Simulation summary

Sn3GeSi2 (P-1) / DFT-r2SCAN / density 4.894 g/cc / average nearest-neighbour interatomic distance 2.513 angstrom / lattice parameter a 7.383 angstrom / b 7.389 angstrom / lattice parameter c 7.391 angstrom / average distance from Ge to its 4 nearest neighbors 2.576 angstrom
calcite-type ZnCO3, at 1.5 GPa / DFT-r2SCAN / V/N 9.2 Å³ per atom [lab value: ZnCO3 (R-3c) at ambient pressure: volume = 9.39 Å³/atom (diffraction)]
FeCoPd2P2 (P-4m2) / DFT-PBEsol / mean density of states in a window of roughly ±0.4 eV centred on E_F 0.600 states/eV per atom
Cs3RbAuI2Cl (Pm) / HSE06+BSE / ground-state direct-exciton binding energy 1.433 eV
Sr2PbSnO6 (P21/c), at 8 GPa / DFT-r2SCAN / V/N 13.3 Å³ per atom
Co3Rh (Pm-3m) / DFT (LDA) / magnetization M 1.37 μB/atom
Al6P5As (Pmm2) / DFT-PBEsol / formation energy -0.55 eV atom⁻¹
β-NaFeO2-type MgSiN2 / DFT (LDA) / calculated band-gap energy 4.16 eV [lab value: band gap = 5.6 eV (wurtzite-type superstructure, orthorhombic, powder, X-ray absorption and emission spectroscopy)]
Ba2CaO3 (C2/c), +2.4% shear strain between [001] and [010] / DFT-r2SCAN / min. optical phonon freq. at Γ (imag. as negative) 45.60 cm^-1 / mean high-frequency relative permittivity 3.708 / zero-frequency electronic refractive index (directional average) 1.926
PdNiSn (P42/mmc), on the lattice of CuNiSn / DFT-PBEsol / magnetization M 0.00 μB/atom
W2B3 (Imm2) / DFT-HSE06 / mean density of states in a window of roughly ±0.2 eV centred on E_F 0.213 states/eV per atom / polycrystalline shear modulus in the Voigt-Reuss-Hill approximation 254.9 GPa / Hill-averaged Young's modulus 616.6 GPa / Poisson's ratio (Voigt–Reuss–Hill average) 0.209 / v_L (polycrystal) 7.083 km s⁻¹ / transverse elastic wave velocity in the polycrystal 4.295 km s⁻¹
Sn4Ge7Si (P3m1), -2% biaxial strain in the (0001) plane / DFT-r2SCAN / calculated band-gap energy 0.00 eV
WMn2 (Fd-3m) / DFT-r2SCAN / mean density of states in a window of roughly ±0.2 eV centred on E_F 1.111 states/eV per atom
In2HfBr2I4 (C2/m) / LAK (remark: doubtful: it includes the strain energy of another functional's geometry) / formation energy -1.21 eV atom⁻¹
KTlAgTaSe4 (I222) / TM / direction-averaged hole mass m_h (harmonic mean) 0.861 m_e
MgAl2Ge2 (P-3m1) / rev-vdW-DF2 / V/N 20.6 Å³ per atom
Zr2Ge (I4/mcm) / PET-MAD-S 1.6 (machine-learned potential) / formation energy -0.80 eV atom⁻¹
Y5AsSb4 (I4/mmm) / MACE-MPA-0 (machine-learned potential) (remark: without LO-TO splitting) / highest Γ-point phonon frequency 175 cm^-1
Cs2RbRhCl6 (Fm-3m), +4.5% shear strain between [110] and [001] / DFT-r2SCAN / average nearest-neighbour interatomic distance 2.702 angstrom / shortest Rb–X distance (X in the first shell) 3.069 angstrom / longest Rb–X distance (X = first-shell neighbor) 3.070 angstrom
MgZn4SSe4 (I-4m2), +2% uniaxial strain along [001] / SevenNet-l3i5 (machine-learned potential) / energy relative to the unstrained structure 1.196 meV/atom / uniaxial stress (+ tensile, − compressive) 0.836 GPa
In2BiS (R-3m) / DFT-PBEsol / formation energy -0.15 eV atom⁻¹
Ga3Al2P4Sb (R3m) / DFT-HSE06 / CBM effective mass 0.35 m_e
PtZnAgSb (F-43m) / DFT-PBEsol / mean density of states in a window of roughly ±0.2 eV centred on E_F 0.547 states/eV per atom / average Fermi velocity 5.608 10⁵ m/s
CsGeH3 (R3m) / DFT-r2SCAN / min. optical phonon freq. at Γ (imag. as negative) 46.06 cm^-1